DFT results

Compound; Space group; System; Method; Remark; Volume [Å³/atom]; measured
orthorhombic tellurium dioxide; P212121; -; SevenNet-l3i5 (machine-learned potential); -; 16.8; volume 15.23 Å³/atom (diffraction)
rhombohedral Mg2TiSiO6; R3; +1.2% uniaxial strain parallel to [11-20]; DFT (PBEsol); -; 9.3; -
rhombohedral Li7TaO6; R3; -0.75% uniaxial strain parallel to [1-100]; DFT (PBEsol); -; 9.2; -
RuO4; C2/c; at 8 GPa; vdW-DF-C09; -; 11.5; -
ZrMo2N3; C2/m; -; MACE-MPA-0 (machine-learned potential); -; 11.2; -
orthorhombic hafnium oxide; Pca21; -; DFT (PBEsol); -; 10.9; HfO2 (P21/c): volume 11.53 Å³/atom (diffraction)
orthorhombic BaPbSn2O6; Amm2; -; vdW-DF-C09; -; 14.3; -
ruthenium; -; -; GFN1-xTB (tight binding); -; 14.1; volume 13.57 Å³/atom (diffraction)
tetragonal Ti8N5; P-4m2; (100) biaxial strain, ε = -1.5%; GFN1-xTB (tight binding); -; 11.2; -
InAlS3; Cm; -2% uniaxial strain along [010]; revPBE+D3(BJ); -; 19.6; -
cubic iron palladium; Pm-3m; at 1.5 gigapascals; CHGNet 0.3.0 (machine-learned potential); not the ground state; 13.8; -
cubic Y2Mn2Se7; Fd-3m; -; DFT (PBEsol); not the ground state; 22.6; -
tetragonal Ba2TiNbO6; P4/mmm; -; DFT (PBEsol); -; 13.2; -
rhombohedral GST124; R3m; -; rev-vdW-DF2; -; 31.2; -
PbFCl-type zirconium oxysulfide; -; (110) biaxial strain, ε = -3.6%; MACE-MPA-0 (machine-learned potential); -; 13.4; unstrained ZrOS (P213): volume 15.40 Å³/atom (diffraction)
rhombohedral LiCuBi2S6; R3; (0001) biaxial strain, ε = +2.4%; MACE-MPA-0 (machine-learned potential); -; 22.1; -